Formula  Space group  Case  Method  Remark  Result  experimental value
tetragonal BaTiO3  P4mm  -1% uniaxial strain along [001]  SevenNet-0 (machine-learned potential)  -  volume 13.5 Å³ per atom  unstrained BaTiO3 (P4mm): volume 12.85 Å³/atom (diffraction)
orthorhombic MnFePtNi₉  Amm2, orthorhombic  (001) biaxial strain, ε = +1.2%  GGA-PBEsol  -  volume 11.2 Å³ per atom  -
Sc2InGa2N5  R-3m  -  GGA-PBE  -  mean electron mass 0.43 electron masses  -
HfTaTi2Si4  Pmmm  at 6 GPa  GGA-PBEsol  -  computed band gap 0.00 eV  -
trigonal AlCu₂InO₄  P-3m1, trigonal  in the ScCu₂InO₄ lattice  GGA-PBE  -  computed band gap 0.42 eV  -
tetragonal YNi₂B₂C  I4/mmm, tetragonal  -  GGA-PBE  -  energy of formation -0.54 eV per atom  -
orthorhombic MoSeTe  Imm2, orthorhombic  Imm2-type order, 65% pairs of dissimilar atoms  BLYP  -  hole mass (harmonic mean over directions) 1.360 m_e  -
InTe  -  2D slab  GGA-PBE  -  mean electron mass 0.14 electron masses  -
PbCl2  -  sheet  GGA-PBEsol  -  ionization potential 7.24 eV  -
tetragonal Li₂TaPO₆  P4/m, tetragonal  -  GGA-PBE  doubtful  hole mass (harmonic mean over directions) 2.286 m_e  -
triclinic Na₂Mn₅O₁₀  P-1, triclinic  -  PBE+U  -  lattice constant a 5.254 Å; lattice constant b 6.621 Å; lattice constant c 7.268 Å  -
LiF  Fm-3m  -  GGA-PBEsol  without LO-TO splitting  top optical phonon 306 cm⁻¹  highest zone-centre phonon 305.2 cm⁻¹
orthorhombic In₄GaAs₅  Imm2, orthorhombic  -  PET-OMAD-S (machine-learned potential)  without LO-TO splitting  top optical phonon 237 cm⁻¹  In0.8Ga0.2As (alloy, F-43m): highest zone-centre phonon 250 cm⁻¹ (far-infrared reflectivity)
PtNi3Ge2Si2  Pm  -  GGA-PBE  -  shortest distance from Pt to its first shell of neighbours 2.475 Å; longest distance from Pt to its first shell of neighbours 2.926 Å  -
pyrite-type RhS₂  -  -  PET-OMAD-S (machine-learned potential)  -  volume 15.1 Å³ per atom  volume 14.52 Å³/atom (diffraction)
cubic ZnCdIn₄O₈  F-43m, cubic  -  GGA-PBE  -  computed smallest direct gap 1.082 eV  -